Q: What does HSE06 give for a neutral P-on-As antisite (site 1 of 2) in Y8As4PSe3 in R-3m (32-atom cell)?
A: The mean density of states in a window of roughly ±0.4 eV centred on E_F is 0.254 states/eV per atom.

Task: estimate the r²SCAN result for a neutral vacant Ag site (Vac_Ag) in intermetallic Ba2AgCu in R3m (calculated in a cell of 28 atoms).
Answer: mean density of states in a window of roughly ±0.4 eV centred on E_F 0.778 states/eV per atom

Q: What does HSE06 give for Ta incorporated on the Hf sublattice (Ta_Hf) in intermetallic HfNiCuIn in P-3m1 (1 out of 8)?
A: The mean density of states in a window of roughly ±0.4 eV centred on E_F is 0.378 states/eV per atom.

Task: estimate the r²SCAN result for a neutral vacant Mg site (Vac_Mg) in intermetallic MgLaNi4 in F-43m (calculated in a cell of 24 atoms).
Answer: mean density of states in a window of roughly ±0.4 eV centred on E_F 0.839 states/eV per atom

Q: What does r2SCAN+D3(BJ) give for a neutral vacant Mo site (Vac_Mo) (next to 5 S and 1 Se) in NbMo3S7Se in Cm (calculated in a cell of 24 atoms) (remark: doubtful: the cell, or its vacuum, may be too small for this result)?
A: The mean density of states in a window of roughly ±0.4 eV centred on E_F is 0.408 states/eV per atom.

Task: estimate the HSE12 result for intermetallic RuAg2Zn5 in Fmmm (remark: doubtful).
Answer: mean density of states in a window of roughly ±0.4 eV centred on E_F 0.247 states/eV per atom

Task: estimate the PBEsol+SOC result for Zr incorporated on the Hf sublattice (Zr_Hf) in intermetallic HfFe2Al in P4/mmm (dopant: Zr, 12.5%) (remark: doubtful: the result may owe much to the strain of another method's geometry).
Answer: mean density of states in a window of roughly ±0.4 eV centred on E_F 1.060 states/eV per atom, total magnetization of the cell 5.72 μ_B, highest spin moment of any atom 0.586 μ_B and largest absolute orbital contribution to an atom's magnetic moment 0.042 μ_B

Task: estimate the HSE06 result for Ni incorporated on the vanadium sublattice (Ni_V) in SrVO2H in P4/mmm (1 out of 8).
Answer: mean density of states in a window of roughly ±0.4 eV centred on E_F 0.133 states/eV per atom, spin polarization P close to the Fermi level 100 %, total magnetization of the cell 15 μ_B and highest spin moment of any atom 1.617 μ_B

Task: estimate the r²SCAN result for intermetallic Ti2TaSn in P4/mmm.
Answer: mean density of states in a window of roughly ±0.4 eV centred on E_F 0.758 states/eV per atom

Task: estimate the rMS-RPBEl result for Fr2NbF6 in P-3m1.
Answer: mean density of states in a window of roughly ±0.4 eV centred on E_F 0.924 states/eV per atom

Task: estimate the r2SCAN-L result for Ni4Cu3Al7 in Amm2.
Answer: mean density of states in a window of roughly ±0.4 eV centred on E_F 0.274 states/eV per atom

Task: estimate the PBEsol result for Al incorporated on the Ge sublattice (Al_Ge) (site 3 of 7) in Sn3Ge7Si2 in Cm (1 out of 21).
Answer: mean density of states in a window of roughly ±0.4 eV centred on E_F 0.124 states/eV per atom

Q: What does r2SCAN+SOC give for Bi incorporated on the Ca sublattice (Bi_Ca) in strontium calcium niobium oxide SrCaNb2O6 in I-42m (1 out of 4)?
A: The mean density of states in a window of roughly ±0.4 eV centred on E_F is 0.293 states/eV per atom.

Q: What does PBEsol give for a neutral vacant Pd site (Vac_Pd) (site 1 of 3) in intermetallic Yb3Pd4 in R-3 (calculated in a cell of 28 atoms)?
A: The mean density of states in a window of roughly ±0.4 eV centred on E_F is 7.146 states/eV per atom.

Q: What does r2SCAN+SOC give for a neutral Nb-on-Ta antisite in Ta2Nb5 in C2/m (28-atom cell)?
A: The mean density of states in a window of roughly ±0.4 eV centred on E_F is 1.303 states/eV per atom.

Task: estimate the PBEsol result for a neutral Hf vacancy (site 3 of 3) in Hf3Nb3TiC7 in Cm (42-atom cell).
Answer: mean density of states in a window of roughly ±0.4 eV centred on E_F 0.293 states/eV per atom

Task: estimate the PBEsol result for Ti2RhPtAg2Al2 in P-4m2.
Answer: mean density of states in a window of roughly ±0.4 eV centred on E_F 0.600 states/eV per atom

Task: estimate the optB86b-vdW result for Zn incorporated on the Cr sublattice (Zn_Cr) (site 2 of 3) in dichromium triselenide (Cr2Se3) in P-31c (1 out of 16).
Answer: mean density of states in a window of roughly ±0.4 eV centred on E_F 0.362 states/eV per atom, total magnetization of the cell 44.05 μ_B and highest spin moment of any atom 3.021 μ_B

Task: estimate the r2SCAN-L result for the barium calcium niobium oxide Ba4CaNb3O12 in Im-3m.
Answer: mean density of states in a window of roughly ±0.4 eV centred on E_F 0.285 states/eV per atom

Q: What does HSE06 give for a neutral Mg vacancy (11-fold site) in BaMg6Ga4 in P-6m2 (33-atom cell)?
A: The mean density of states in a window of roughly ±0.4 eV centred on E_F is 0.290 states/eV per atom.

Q: What does rVV10 give for hcp Co in P63/mmc?
A: The mean density of states in a window of roughly ±0.4 eV centred on E_F is 1.065 states/eV per atom, the spin polarization P close to the Fermi level is -37.28 % and the highest spin moment of any atom is 1.554 μ_B.
Experiment gives it an ordered moment of 1.71 μB (powder, for Co).

Q: What does PBEsol give for the titanium niobium molybdenum selenide Ti2NbMoSe8 in Cm?
A: The mean density of states in a window of roughly ±0.4 eV centred on E_F is 0.645 states/eV per atom and the highest spin moment of any atom is 0.000 μ_B.

Q: What does PBEsol give for Pt8Zn4Si3Ge in Cm?
A: The mean density of states in a window of roughly ±0.4 eV centred on E_F is 0.337 states/eV per atom and the alloy formation enthalpy from the P21/m parent compounds Pt2ZnSi and Pt2ZnGe is 1.403 meV/atom.

Q: What does HSE06 give for intermetallic LaYPd4Al2 in P-6m2?
A: The mean density of states in a window of roughly ±0.4 eV centred on E_F is 0.416 states/eV per atom.